Calculated properties

Calculations on MoTiN₂ (No. 38) with HSE yield a near-Fermi-level density of states (DOS, window half-width ≈ 0.2 eV) of 0.113 states/eV per atom.

Calculations on V₃S₂ (No. 139) (at 1.5 GPa) with rVV10 yield a near-Fermi-level density of states (DOS, window half-width ≈ 0.2 eV) of 0.713 states/eV per atom.

Calculations on LiRbBr₂ (No. 71) (at 4.5 GPa) with r²SCAN yield a minimum optical phonon frequency ω_min at the Γ point (imaginary modes negative) of 52.39 cm-1, an average high-frequency dielectric constant of 2.857 and a directionally averaged long-wavelength refractive index of 1.690.

With HSE, we obtain for AlPd₂La (No. 166) (remark: without LO-TO splitting) a highest-frequency Γ mode without LO–TO splitting of 276 cm-1.

Calculations on Li5AuO4 (C2/m) with GGA-PBEsol yield a minimum optical phonon frequency ω_min at the Γ point (imaginary modes negative) of 174.9 cm-1, an average high-frequency dielectric constant of 3.842 and a directionally averaged long-wavelength refractive index of 1.960.

With r²SCAN, we obtain for AgRbPo (No. 129) a minimum optical phonon frequency ω_min at the Γ point (imaginary modes negative) of 13.50 cm-1.

With r²SCAN, we obtain for In₅P₂As₃ (No. 119) a calculated direct gap Eg,dir of 0.422 eV. In experiments on In5P2As3 (alloy, F-43m), the band gap is 0.79 eV (film, 77 K, photoluminescence).

With rSCAN, we obtain for AlGaIn₄P₂As₄ (No. 1) (remark: doubtful: it includes the strain energy of another functional's geometry) a heat of formation of -0.4 eV/atom.

Calculations on CuGeBiTe (No. 160) with SevenNet-0 (machine-learned potential) yield a VRH shear modulus G of 8.15 GPa, an E_VRH of 23.10 GPa, a single-crystal elastic constant C11 of 60.70 GPa, a single-crystal elastic constant C12 of 42.27 GPa, a single-crystal elastic constant C13 of 35.72 GPa and a single-crystal elastic constant C33 of 66.06 GPa.

With PBEsol+SOC, we obtain for Sn₂C (No. 225) a mean atomic volume of 20 Å³ per atom.

Calculations on Sr₂SiGeN₄ (No. 82) with r²SCAN+D3(BJ) yield a mean atomic volume of 14 Å³ per atom.

With LDA (VWN), we obtain for Cd2TaAlB8 (P6/mmm) a near-Fermi-level density of states (DOS, window half-width ≈ 0.4 eV) of 0.198 states/eV per atom.

With GGA-PBEsol, we obtain for Ta10NiPt (C2/m) a bulk modulus B of 222 GPa.

With N12, we obtain for Cs₃OI (No. 221) a single-crystal elastic constant C44 of 7.97 GPa, a Poisson's ratio νH in the Hill approximation of 0.247, an aggregate compressional wave velocity VP of 2.449 km/s, a polycrystalline transverse sound velocity of 1.420 km/s and a Debye temperature from elastic constants of 136.2 K.

Calculations on Al₂Ga₂N₃P (No. 35) with PBEsol on HSE06 bands + spin-orbit coupling yield an electron mobility (directional average, 300 K) of 875.5 cm²/(V s), an average electron mobility μe parallel to the strain plane at room temperature of 908.4 cm²/(V s), a μn (300 K, normal to strain plane) of 809.5 cm²/(V s), an isotropically averaged hole mobility (T = 300 K) of 116.4 cm²/(V s), a mean μp within the strained plane at room temperature of 132.2 cm²/(V s) and a hole mobility μh normal to the plane of strain at room temperature of 84.77 cm²/(V s).

With MACE-MPA-0+D3(BJ) (machine-learned potential), we obtain for YSbOS₂ (No. 129) a bulk modulus B of 63 GPa.